DFT results

K3B6O10Cl (KBOC) (space group R3m, no. 160) was studied in vdW-DF2, where its computed least direct gap equals 5.04 eV.
LaIr3 (space group R-3m, no. 166) was studied in MS2, where its net magnetic moment equals 0.00 μB per atom.
Cs2HgCl4 (space group Pnma) was studied in PBE, where its volume equals 39.5 Å³ per atom. Measurements on it find a volume of 35.14 Å³/atom (diffraction).
Y-124 (Y-124) was studied in r²SCANh, where its spin moment of Cu equals 0.63 μB.